Simulation summary

monoclinic AlGa₃SnSb₂Te [Cm] was studied in PBEsol0+SOC, where its average volume per atom equals 28.6 Å³/atom.
alpha-vanadia (+1.5% uniaxial strain along [010]) was studied in r2SCAN, where its unit-cell edge length a equals 3.520 Å, its cell parameter along the b axis equals 11.69 Å, its unit cell dimension c equals 4.318 Å, its crystallographic density D_x equals 3.399 g/cm^3, its mean nearest-neighbour distance equals 1.686 Å and its minimum first-shell distance around V equals 1.574 Å. In experiments on V2O5 (Pmmn), a = 3.545, b = 11.498, c = 4.345 Å (diffraction, on the paper's own axes). In experiments on unstrained V2O5 (Pmmn), the density is 3.357 g/cm³.
rhombohedral AgBiO₂ [R3̄m] was studied in r2SCAN, where its total-energy difference E − E_C2/m equals 51.20 meV per atom.
triclinic In₅GaAl₂O₁₂ [P1] (+3% biaxial strain in the (100) plane, other dimensions held) was studied in PBEsol, where its wavenumber of the lowest-lying optical phonon at the Brillouin zone centre (negative if imaginary) equals 93.03 cm⁻¹, its average electronic part of the relative permittivity equals 4.637 and its directionally averaged long-wavelength refractive index equals 2.153.
orthorhombic La₃YAs₄ [Cmmm] was studied in r2SCAN+rVV10 (remark: doubtful: it includes the strain energy of another functional's geometry), where its formation energy from the elements equals -1.83 eV/atom.
Within PBEsol, tetragonal AsNbO₄ [I4₁/a] is found to have an average volume per atom of 11.0 Å³/atom.
Within r2SCAN, Pb4SnS4Se [R-3m] (remark: without LO-TO splitting) is found to have a highest Γ-point phonon frequency of 231 cm⁻¹.
Within rVV10, Ga4Te2SeS [R3m] is found to have a G_Hill of 16.77 GPa, a VRH-averaged elastic modulus E of 42.31 GPa, an elastic tensor component C11 of 76.22 GPa, an elastic tensor component C12 of 21.18 GPa and an elastic tensor component C13 of 14.09 GPa.
PbGe3O8 [Cmmm] was studied in MN12-SX, where its calculated bandgap energy equals 2.08 eV.
Within HSE06, rhombohedral NaFeO₃ [R3̄c] (remark: not the ground state) is found to have an average volume per atom of 9.5 Å³/atom.
Within LDA (VWN), monoclinic YScC [P2/m] (remark: doubtful: it includes the strain energy of another functional's geometry) is found to have an energy relative to the composition-weighted average of Y₂C and Sc₂C in their R3̄m forms of 18.93 meV per atom.
Within HISS+SOC, orthorhombic Pt₂CuIn [Pmmm] is found to have a calculated bandgap energy of 0.00 eV.
Within PBEsol, tetragonal TiCuGe [P4/nmm] (on the lattice of ZrCuGe) is found to have a basal-plane resistivity due to electron-phonon scattering at room temperature of 24.58 μΩ-cm, a phonon contribution to the c-axis resistivity at room temperature of 25.73 μΩ-cm, a λ_e-ph of 0.284 and an electron mean free path at room temperature of 6.206 nm.
Within r2SCAN, tetragonal BaNbCuAs₂ [I4̄m2] is found to have a basal-plane resistivity due to electron-phonon scattering at room temperature of 73.15 μΩ-cm, a phonon contribution to the c-axis resistivity at room temperature of 283.5 μΩ-cm, a λ_e-ph of 0.869 and an electron mean free path at room temperature of 2.483 nm.
Within PET-MAD-S 1.6 (machine-learned potential), In2Ga2N3As [P3m1] is found to have an average volume per atom of 16.0 Å³/atom.
triclinic In₂P₂S₂Te₅Se [P1] (+1% uniaxial strain along [010], other dimensions held) was studied in mTASK, where its calculated minimum direct energy gap equals 1.708 eV.
CsInS2 [C2/c] was studied in r2SCAN (remark: doubtful: two programs disagree under PBEsol), where its unit-cell edge length a equals 8.274 Å.
Within HSEsol, cubic Ca₃PBr₃ [Pm3̄m] (-1.5% uniaxial strain along [001], other dimensions held) is found to have a calculated bandgap energy of 2.44 eV.
Within HSE06, orthorhombic lithium stannate (Li₂SnO₃) [Cmmm] (-1.2% uniaxial strain along [100]) is found to have an average volume per atom of 10.2 Å³/atom.
EuMnSbF [Pmmn] (at 3 GPa) was studied in PBEsol, where its net magnetic moment μ equals 0.00 μB per atom.
Within r2SCAN+rVV10, monoclinic B₃PAsSb [Cm] is found to have a calculated minimum direct energy gap of 1.223 eV.
Within PET-OMAD-S (machine-learned potential), zircon-type lanthanum vanadate is found to have an elastic tensor component C44 of 20.10 GPa, a VRH Poisson's ratio of 0.286, a longitudinal acoustic velocity (polycrystalline average) of 4.696 km/s, a shear sound speed (polycrystalline) of 2.572 km/s and a θ_D from elastic constants of 342.7 K.
Within HSE06, tetragonal Mg₂CdZnSe₄ [P4̄m2] (-1% biaxial strain in the (110) plane) is found to have a calculated bandgap energy of 2.67 eV.
trigonal W₄Mo₂C₃Si₃ [P3m1] was studied in r2SCAN, where its basal-plane resistivity due to electron-phonon scattering at room temperature equals 41.99 μΩ-cm, its phonon contribution to the c-axis resistivity at room temperature equals 149.0 μΩ-cm, its λ_e-ph equals 0.519 and its electron mean free path at room temperature equals 3.575 nm.
Within PBEsol, monoclinic LiAg₂Ga₃O₆ [C2/m] is found to have a shear sound speed (polycrystalline) of 2.593 km/s and a θ_D from elastic constants of 383.7 K.
Within PBEsol, tetragonal Ta₂W₂Mo [I4mm] is found to have an in-plane ρλ product of 7.425 10⁻¹⁶ Ω m², a ρλ figure of merit for c-axis transport of 10.31 10⁻¹⁶ Ω m², a VRH Poisson's ratio of 0.320, a longitudinal acoustic velocity (polycrystalline average) of 4.968 km/s, a shear sound speed (polycrystalline) of 2.559 km/s and a θ_D from elastic constants of 336.7 K.
rhombohedral KSbTe₂ [R3̄m] was studied in PBEsol, where its formation energy from the elements equals -0.51 eV/atom.
Within r2SCAN, orthorhombic Sr₂AuSi [Amm2] is found to have a λ_e-ph of 0.304 and an electron mean free path at room temperature of 6.861 nm.
Within LDA, rhombohedral Li₂TlAsBr₆ [R3̄] is found to have a formation energy from the elements of -1.21 eV/atom.
trigonal Mo₂STe₃ [P3̄m1] (-2% biaxial strain in the (0001) plane) was studied in r2SCAN+rVV10, where its energy difference ΔE with respect to the unstrained lattice equals 11.01 meV per atom and its average in-plane stress (tensile positive) equals -3.860 GPa.
Within SG4, hexagonal Ni₃InSn₂ [P6/mmm] is found to have an elastic tensor component C33 of 251.4 GPa, an elastic tensor component C44 of 57.27 GPa, a VRH Poisson's ratio of 0.299, a longitudinal acoustic velocity (polycrystalline average) of 4.884 km/s, a shear sound speed (polycrystalline) of 2.614 km/s and a θ_D from elastic constants of 339.5 K.
trigonal Cd₅HgS₄Se₂ [P3m1] was studied in PBEsol, where its elastic tensor component C13 equals 41.83 GPa, its elastic tensor component C33 equals 90.39 GPa, its elastic tensor component C44 equals 13.73 GPa, its VRH Poisson's ratio equals 0.371, its longitudinal acoustic velocity (polycrystalline average) equals 3.756 km/s and its shear sound speed (polycrystalline) equals 1.700 km/s.